Task: estimate the DFT-r2SCAN result for CoNi3Si4 in Pm, No. 6.
Answer: shear modulus 92 GPa and modulus of elasticity 237 GPa

Task: estimate the r2SCAN+rVV10 result for the (010) surface of Zn(OH)2 in P212121.
Answer: γ_surf 0.79 J m-2

Task: estimate the DFT-r2SCAN result for famatinite-type Cu3SbSe4.
Answer: V/N 22.6 A^3/atom
When it is measured, the volume is 22.59 Å³/atom (diffraction).

Task: estimate the DFT-r2SCAN result for Mg2Ru2O7 in I4122.
Answer: mass density 4.93 g/cm3, ΔE vs. competing phases 116 meV per atom and energy of cohesion 4.94 eV per atom

Q: What does DFT-r2SCAN give for MgRuO4 in Cmcm, No. 63?
A: The incompressibility is 59 GPa.

Task: estimate the DFT-r2SCAN result for Fe3Ge2 in R-3m, No. 166.
Answer: shear modulus 66 GPa and modulus of elasticity 168 GPa

Q: What does DFT-r2SCAN give for Sc3Ni4Ge4 in Immm, No. 71?
A: The mass density is 6.67 g/cm3, the ΔE vs. competing phases is -22 meV per atom, the energy of cohesion is 4.96 eV per atom and the electronic density of states at the Fermi level N(EF) is 0.46 per eV per atom.

Q: What does DFT-r2SCAN give for the (111) surface of V3B2 in P4/mbm?
A: The work function is 4.62 eV.

Task: estimate the AFQMC on cohesion (against r2SCAN) result for beta-SrCN2 in R-3m.
Answer: cohesive energy correction ΔE_coh from AFQMC -0.10 eV per atom

Task: estimate the DFT-r2SCAN result for SrY2Si3O10 in P-1, No. 2.
Answer: mass density 4.11 g/cm3, ΔE vs. competing phases -5 meV per atom and energy of cohesion 6.72 eV per atom

Task: estimate the r2SCAN+rVV10 result for Ag3MoTe4 in P-43m, No. 215.
Answer: mass density 6.01 g/cm3, ΔE vs. competing phases 151 meV per atom, energy of cohesion 3.20 eV per atom and electronic density of states at the Fermi level N(EF) 0.29 per eV per atom

Q: What does DFT-r2SCAN give for LiNb2O5 in Cmcm, No. 63?
A: The formation enthalpy is -2.76 eV per atom.